Calculated properties

ZnSiPAs [Cc] by PBEsol (remark: doubtful) -> average high-frequency dielectric constant 11.84, n_∞ (orientational average) 3.441
4Hb-tantalum disulfide by r2SCAN+D3(BJ) (remark: without LO-TO splitting) -> highest Γ-point phonon frequency 400 1/cm [expt.: TaS2 (2H, P63/mmc): highest zone-centre phonon 404 cm⁻¹ (single crystal, 300 K, Raman spectroscopy)]
Ga₃AlN₄ [P-43m], +1.6% biaxial strain parallel to (001) by DD-r2SCANH -> calculated direct gap E_g,dir 3.873 eV [expt.: Ga3AlN4 (alloy, P63mc): band gap 3.95 eV (film, 106 nm, 300 K, spectroscopic ellipsometry)]
AlBNP [P3m1], -2% uniaxial strain along [1-100] by SCAN -> volume 11.2 Å³/atom
sodium zinc arsenate [I-4], uniaxial strain ∥ [100]: -1% by r²SCAN -> lattice parameter c 7.789 Å, ρ 3.788 g/cm3, nearest-neighbor distance averaged over all atoms 1.823 Å, average Poisson strain 0.552 %
TiTa₂AlC₂ [P6₃/mmc] by WC -> electronic density of states near the Fermi level (within about 0.4 eV) 0.285 states/eV per atom
Ba₃Au₂Cd₂As₄ [P-3m1] by B1WC -> volume 26.5 Å³/atom
Ti₂Co₂Al [Immm] by HSE12s -> calculated band gap 0.00 eV